r²SCAN gives yttrium zirconium oxide (YZr26O54) (Fm-3m) a volume of 11.1 Å³/atom.
HSE06 predicts that Cu2InAlSeS3 (P1) has a calculated least direct gap of 1.91 eV.
r²SCAN gives a neutral missing N atom (VN) in magnesium zirconium nitride (MgZrN2) (I41/amd) (N-rich) a defect formation energy of 3.27 eV.
r²SCAN predicts that the Th-Hg-Pb compound Th2HgPb5 (Pbam) has a shear modulus of 23 GPa and a Young's modulus of 62 GPa.
r2SCAN+rVV10 gives stannite Cu2CdSiTe4 (I-42m) a net moment of 0.00 μB/atom.
r2SCAN+rVV10 predicts that Y6GaSe3S2 (C2/m) has a bulk modulus of 82 GPa.
r2SCAN+U gives a neutral missing O atom (VO) in monoclinic Sr2MnMoO6 a change of the net moment by a vacancy of 2 μB.
RPBE gives a (11-20) slab of Y-Zn compound Y2Zn17 (R-3m) (slab: large) (remark: relaxed again to a volume 8% larger than its try's) an adsorption energy of Cl by RPBE of -2.08 eV, an adsorption energy of OH by RPBE of -1.50 eV and an adsorption energy of Cl less that of OH by RPBE of -0.574 eV.
r2SCAN+rVV10 predicts that cesium potassium copper arsenide (CsK4CuAs2) (P63/mmc) has an elongation of the equilibrium shape of 1.03, a flatness of the equilibrium shape of 1, a share of the equilibrium shape on its main form of face of 38 %, a mean surface energy of the equilibrium shape of 0.311 J/m², a formation energy of a 5 nm particle of -0.374 eV per atom and a sphericity of the equilibrium shape of 0.89.
r²SCAN gives Sc5SbS4 (Immm) a bulk modulus of 95 GPa.
r²SCAN predicts that the La-Ni-In compound La2Ni15In11 (Cm) (remark: the magnetic order is undecided) has a net moment of 0.04 μB/atom.
r²SCAN predicts that sudburyite (palladium antimonide) has an energy of formation of -0.43 eV/atom.
a hybrid's calculation of manganese's light (HSE06 ΔSCF on r2SCAN+U's structure, scaled to measurement) predicts that ZnBeO2 (I-42d) has an energy of Mn²⁺'s emission of 2.197 eV.
r²SCAN gives Sr2Ga2F10·H2O (Cmce) a bulk modulus of 72 GPa.
r2SCAN+rVV10 gives Cd2SnGeAs4 (I-4) a shear modulus of 28 GPa and a Young's modulus of 72 GPa.
r²SCAN predicts that a dilute Cl impurity in zirconium aluminum carbide (Zr4AlC3) (P63/mmc) has a heat of solution of Cl on C's site of -0.68 eV, a heat of solution of Cl on C's site at saturation of 2.31 eV and a change of volume by one atom of Cl on C's site of 8.2 Å³.
r2SCAN+rVV10 predicts that the (121) surface of Hf3Si (P42/n) has a surface energy of 2.45 J/m2.
r2SCAN+rVV10 gives a (001) slab of silver gallium telluride (AgGa5Te8) (P-42m) a surface energy of 0.33 J/m2.
PBEsol predicts that GeRu3O8 (Immm) has a net moment of 0.00 μB/atom.
HSE06 predicts that ordered Ga0.75Al0.25Sb (P-43m) has a calculated least direct gap of 1.09 eV.
r2SCAN+rVV10 gives InSbS4 (P2/m) an energy of formation of -0.40 eV/atom.
r²SCAN predicts that the (001) surface of brannerite-type MgV2O6 (C2/m) has an ionization energy of 7.42 eV.
evGW0 from r2SCAN gives 4H-SiC (P63mc) a least direct gap by evGW0 of 4.80 eV. In experiments on SiC (3C, F-43m), the smallest direct gap is 5.8 eV (X5v-X1c critical point transition, assigned with band calculation, reflectivity).
G₀W₀@r2SCAN gives barium zirconium oxide (Ba4Zr3O10) (I4/mmm) a calculated band gap by G0W0 of 5.22 eV.